DFT results

- InSbSe3 (space group R3m), 2D sheet, number of layers: 1: hybrid DFT (HSE06) calculated smallest valence-to-conduction band gap at the same k-point 1.741 eV [experimental value: bulk InSbSe3 (Pnma): band gap = 0.92 eV (optical measurement)]
- orthorhombic PdS2 (space group Pbca), 2D sheet, layer count 2: r2SCAN+rVV10 calculated smallest valence-to-conduction band gap at the same k-point 1.466 eV